DFT results

[PBEsol] AlN4Sc2Y [#47]: volume = 11.3 Å³/atom
[rev-vdW-DF2] β-GaS [P63/mmc], -1.5% uniaxial strain along [11-20]: volume = 21.5 Å³/atom; vs lab value: unstrained GaS (P63/mmc): volume 21.57 Å³/atom (diffraction)
[HSE06] Al5As2BNP3 [#6]: volume = 17.6 Å³/atom
[BEEF-vdW] AlGaHf6N2 [#38]: volume = 16.7 Å³/atom
[r2SCAN] Al2InN6Sc3 [#38]: volume = 10.7 Å³/atom
[PBEsol] K2CdCl2Br2 [I4/mmm]: volume = 30.9 Å³/atom
[LDA] K2P2Rb2Zn [#166]: volume = 33.2 Å³/atom
[PBEsol] Al3Ta2 [#63], at 20 GPa: volume = 14.6 Å³/atom
[r²SCAN+D3(BJ)] decane [#2], at 1.5 GPa: volume = 6.6 Å³/atom; vs lab value: C10H22 (P-1) at ambient pressure: volume 7.93 Å³/atom (150 K, diffraction)
[HSE06] AlCo5Cu [#107], +0.8% biaxial strain in the (001) plane (remark: doubtful: the cell isn't fully relaxed): volume = 12.1 Å³/atom
[PBEsol] LiNaS2Zn [#156], -0.75% biaxial strain in the (0001) plane: volume = 17.7 Å³/atom
[LDA] niobium(IV) fluoride [#139], +2% biaxial strain in the (001) plane: volume = 12.2 Å³/atom
[r2SCAN] C5TiV4 [#166], +2% biaxial strain in the (0001) plane: volume = 9.4 Å³/atom
[HSE06+D3] C22H17N [C2], at 4 GPa: volume = 8.0 Å³/atom; vs lab value: C22H17N (C2) at ambient pressure: volume 9.67 Å³/atom (133 K, diffraction)
[PET-OMAD-S (machine-learned potential)] MgAl2B6 [P6/mmm]: volume = 8.7 Å³/atom
[MACE-MPA-0 (machine-learned potential)] BaO6SnTiZr [#99], -1.5% biaxial strain in the (001) plane: volume = 14.7 Å³/atom
[PBEsol] Al15Hf5La3O37 [#9] (remark: doubtful: the cell isn't fully relaxed): volume = 11.0 Å³/atom
[MS-PBEl] Mo2S4Ta [#12]: volume = 16.6 Å³/atom
[r2SCAN] C3MoTaTi2 [#2], P-1 order with 60% unlike pairs: volume = 11.8 Å³/atom
[PBEsol] Br6Na2U [#225]: volume = 33.2 Å³/atom; vs lab value: Br6Na2U (P-3m1): volume 33.07 Å³/atom (diffraction)
[PBEsol] silver indium diselenide [#74]: volume = 21.7 Å³/atom; vs lab value: AgInSe2 (I-42d): volume 27.00 Å³/atom (diffraction)
[PBEsol] TaCr2C [Cmmm]: volume = 11.6 Å³/atom
[HSE06] Pt2RhRu3 [#156]: volume = 13.9 Å³/atom
[PBEsol] CuHg2AlTe4 [Pmn21]: volume = 30.4 Å³/atom
[r2SCAN] As4Ca3Hg2 [#12]: volume = 24.1 Å³/atom
[PBEsol] MnPdPtTe6 [#149]: volume = 24.1 Å³/atom
[AM05] NNbTi [#129]: volume = 12.7 Å³/atom
[SevenNet-l3i5 (machine-learned potential)] F3KPb [#221]: volume = 22.7 Å³/atom
[CHGNet 0.3.0 (machine-learned potential)] C3Ge3Sn4 [#160], at 5 GPa: volume = 18.4 Å³/atom
[r²SCAN-L] Be2STe [#26]: volume = 18.2 Å³/atom
[r2SCAN] La3RhTe2 [#139]: volume = 32.4 Å³/atom
[MACE-MPA-0+D3(BJ) (machine-learned potential)] GaLiS4Zn2 [#121]: volume = 19.5 Å³/atom